Computed values

With EAM (force field), we obtain for monoclinic Ta₃W₄Ag in Pm (remark: without LO-TO splitting) an ω_max(Γ) of 205 cm^-1. When unstrained BaTiO3 (P4mm) is measured, the highest zone-centre phonon is 515 cm⁻¹ (single crystal, Raman). With r2SCAN, we obtain for tetragonal BaTiO₃ in P4mm (+1% [100] uniaxial strain) (remark: without LO-TO splitting) an ω_max(Γ) of 545 cm^-1. As measured, unstrained K3NbO8 (I-42m) has a highest zone-centre phonon of 840 cm⁻¹ (powder, room-temperature Raman). Calculations on tetragonal K₃NbO₈ in I4̄2m (keeping the Rb₃NbO₈ lattice) with PBE (remark: without LO-TO splitting) yield an ω_max(Γ) of 875 cm^-1. With PBEsol, we obtain for rhombohedral MgZnSe₂ in R3m (+1.5% [0001] uniaxial strain) (remark: without LO-TO splitting) an ω_max(Γ) of 289 cm^-1. With PBE, we obtain for cubic AuScGa₂ in Fm3̄m (remark: without LO-TO splitting) an ω_max(Γ) of 197 cm^-1. With LDA, we obtain for orthorhombic In₃PAs₂ in Imm2 (remark: without LO-TO splitting) an ω_max(Γ) of 315 cm^-1. With PBEsol, we obtain for cubic Ge₇C in P4̄3m (remark: without LO-TO splitting) an ω_max(Γ) of 504 cm^-1. Calculations on rhombohedral LaGaO3 in R-3c (-0.75% biaxial strain in the (0001) plane) with PET-OMAD-S (machine-learned potential) (remark: without LO-TO splitting) yield an ω_max(Γ) of 681 cm^-1.